Computed values

## Ni3Mo (P6_3/mmc, hexagonal)
r2SCAN meta-GGA results
average volume per atom: 11.6 A^3/atom
experimental value: Ni3Mo (Pmmn): volume 11.90 Å³/atom (diffraction)

## Al3Cu2 (P-3m1, trigonal)
EAM (force field) results
average volume per atom: 16.0 A^3/atom

## AgAuNiRhMg4 (P3m1, trigonal), 3/3 superlattice
r2SCAN meta-GGA results
density of states within about 0.4 eV of the Fermi energy: 0.388 states/eV per atom

## YGaGe2 (P4/mmm)
HSE06 hybrid DFT results
density of states within about 0.4 eV of the Fermi energy: 0.325 states/eV per atom
modulus of rigidity (Hill average): 35.61 GPa
Young's modulus (Voigt–Reuss–Hill average): 92.62 GPa
C11: 115.6 GPa
C12: 56.23 GPa
C13: 61.37 GPa

## LaGaTeSe (Pm), 2 + 2 superlattice
MS-PBEl results
remark: doubtful: it includes the strain energy of another functional's geometry
formation energy from the elements: -1.22 eV per atom

## Rh3Ir3Pu2B4 (P6/mmm, hexagonal), 1/1 superlattice
r2SCAN meta-GGA results
remark: doubtful: it includes the strain energy of another functional's geometry
formation energy from the elements: -0.71 eV per atom

## NiCo (P4/nmm, tetragonal), 4/4 superlattice
PBEsol+DMFT results
largest persistent d-electron local moment in the paramagnet: 0.809 μ_B
maximum short-time (τ = 0) d-shell moment: 1.620 μ_B
mass enhancement factor: 2.161

## YLiMg2 (P4/mmm, tetragonal), 3/3 superlattice
GGA-PBEsol results
theoretical energy band gap: 0.00 eV

## cubic perovskite KTO
r2SCAN meta-GGA results
average volume per atom: 12.7 A^3/atom
experimental value: volume 12.69 Å³/atom (298 K, diffraction)

## AlHf3 (Pmmn, orthorhombic)
MACE-MPA-0 (machine-learned potential) results
Debye temperature from elastic constants: 248.3 K

## HfNbMn2 (P4/mmm)
PBEsol+DMFT results
theoretical energy band gap: 0.00 eV

## Fe2Pt3Co (P4/mmm)
r2SCAN meta-GGA results
theoretical energy band gap: 0.00 eV

## Al2SeSBr2 (Pm, monoclinic)
HSE06+D3 results
density: 3.347 g/cm^3
mean NN distance: 2.277 angstrom
a: 6.464 angstrom
lattice constant b: 3.735 angstrom
c lattice constant: 6.674 angstrom
∠(a, c) of the conventional cell: 90.02 deg

## PtAgB (P-3m1, trigonal), 4/4 superlattice
r2SCAN meta-GGA results
density: 12.96 g/cm^3
mean NN distance: 2.239 angstrom
a: 2.972 angstrom
c lattice constant: 21.02 angstrom
mean bond length at the Pt site for 3-fold coordination: 2.191 angstrom
mean bond length at the Ag site for 3-fold coordination: 2.291 angstrom

## Ti2As (I4/mmm)
r2SCAN meta-GGA results
theoretical energy band gap: 0.00 eV

## Sc3GeS2 (Immm, orthorhombic)
HSE06 hybrid DFT results
theoretical energy band gap: 0.00 eV

## CoCr2B2 (Immm, orthorhombic)
GGA-PBEsol results
density of states within about 0.4 eV of the Fermi energy: 0.745 states/eV per atom

## MnCr (P4/nmm), 4 + 4 superlattice
r2SCAN meta-GGA results
density of states within about 0.4 eV of the Fermi energy: 1.094 states/eV per atom

## Te2As2S, freestanding sheet, bilayer, 180° twist, Te on top of S
rVV10 results
E_vac − E_CBM: 4.36 eV

## MgCaRb2Sb2 (P-4m2, tetragonal)
HSE06 hybrid DFT results
average volume per atom: 37.5 A^3/atom

## Ti2Fe4SiGe (P4/mmm, tetragonal), 1/1 superlattice
HSE06 hybrid DFT results
theoretical energy band gap: 1.87 eV

## Ru2SiGe (Fm-3m, cubic), 1/1 superlattice
DFT-LDA results
formation energy from the elements: -0.46 eV per atom

## Sn2Ta3Zr (Fmm2, orthorhombic)
r2SCAN meta-GGA results
a: 5.680 angstrom
lattice constant b: 9.535 angstrom
c lattice constant: 9.018 angstrom
density: 11.85 g/cm^3
mean NN distance: 2.774 angstrom
mean bond length at the Sn site for 10-fold coordination: 2.875 angstrom

## Te2Se, freestanding sheet, bilayer, 180° twist, Te on top of Se
HSE06+D3 results
a: 4.033 angstrom
mean NN distance: 2.862 angstrom
geometric thickness (center to center of the outermost atoms): 10.60 angstrom
center-to-center interlayer distance: 7.183 angstrom